Simulation summary

Crystal, Space group, observed, Functional, Remark, Top optical phonon [cm⁻¹]
Ba3 Mo1 O9 Rh2, "P6_3/mmc, hexagonal", -, r²SCAN, without LO-TO splitting, 777
MgInCr4Se8, F-43m, -, r²SCAN, without LO-TO splitting, 276
SiTe, Cmc21, -, r2SCAN+rVV10, without LO-TO splitting, 508
B3 Be3 F4 Li1 O9 Sr3, "R3m, rhombohedral", -, r²SCAN, without LO-TO splitting, 1343
Ti2(PO4)3, R-3c, -, r²SCAN, without LO-TO splitting, 1122
SrZr4N6, Cmcm, -, r²SCAN, without LO-TO splitting, 834
STAS (Sr3Al3TaSi2O14), -, -, r²SCAN, without LO-TO splitting, 1001
A15 V3Au, Pm-3n, -, r²SCAN, without LO-TO splitting, 284
Ag1 Ca2 O3, "C2/m, monoclinic", -, r²SCAN, has imaginary modes; without LO-TO splitting, 478
Dy2 O4 Sr1, "Pnma, orthorhombic", -, r²SCAN, without LO-TO splitting, 619
1T-tantalum disulfide, "P-3m1, trigonal", "TaS2 (2H, P63/mmc): highest zone-centre phonon 400 cm⁻¹ (Raman spectroscopy)", r2SCAN+rVV10, has imaginary modes; without LO-TO splitting, 380
KLiSO4, P63, -, r²SCAN, without LO-TO splitting, 1199
Gd2Ti2O7, Cmc21, -, r²SCAN, without LO-TO splitting, 877
palladinite (palladium(II) oxide), -, "highest zone-centre phonon 651 cm⁻¹ (B1g, highest of Raman-active modes only, Raman scattering)", r²SCAN, without LO-TO splitting, 606
sulvanite-type copper tantalum telluride, -, -, r2SCAN+rVV10, without LO-TO splitting, 226
Cd1 Se1 Te1 Zn1, "Cc, monoclinic", -, r2SCAN+rVV10, without LO-TO splitting, 211